Computed values

CrIr₂Ge in Fm3̄m was studied in PET-OMat-S (machine-learned potential), where its average volume per atom equals 14.4 Å³ per atom. KSnP in P6₃mc was studied in GGA-PBEsol, where its theoretical bandgap energy equals 0.88 eV. Y₃Pt₄As₄ in Immm (constrained to the Y₃Ni₄As₄ lattice) was studied in r²SCAN, where its avg. NN distance rNN equals 2.489 Å and its average Pt-site bond length (first coordination sphere) equals 2.377 Å. Within r²SCAN, V₇Rh in I4/mmm ((001) in-plane biaxial strain of -3%) is found to have an avg. in-plane stress (+ = tension) of -11.98 GPa. Within r²SCAN, Pb₃SiO in Pm3̄m is found to have an average DOS within approximately ±0.2 eV of the Fermi level of 0.205 states/eV per atom. Within HSE03, HfMnIr₂ in Fm3̄m is found to have an average DOS within approximately ±0.2 eV of the Fermi level of 0.147 states/eV per atom, a near-EF spin polarization of 88.76 %, a G_Hill of 83.24 GPa, a VRH Young's modulus of 221.3 GPa, an elastic tensor component C11 of 272.0 GPa and an elastic tensor component C12 of 187.9 GPa. Within HSE06, ordered MgSe₀.₁₂₅Te₀.₈₇₅ in Fmm2 ((100) in-plane biaxial strain of -1.5%) is found to have a theoretical lowest direct bandgap of 3.155 eV, a harmonic mean of the directional hole effective masses of 0.470 m₀, an elastic strain energy of 2.930 meV atom⁻¹ and an avg. in-plane stress (+ = tension) of -0.946 GPa. BaBe₂ZnB₂O₆F₂ in P3̄ (4 GPa) was studied in HSE06, where its unit-cell edge length a equals 4.572 Å, its c lattice constant equals 7.540 Å, its mass per unit volume equals 4.579 g/cm³, its avg. NN distance rNN equals 1.585 Å, its smallest first-neighbour distance of barium equals 2.677 Å and its longest center-to-vertex distance in the Ba coordination polyhedron equals 2.964 Å. Measurements on BaBe2ZnB2O6F2 (P-3) at ambient pressure find a = 4.6, c = 7.704 Å (293 K, X-ray diffraction).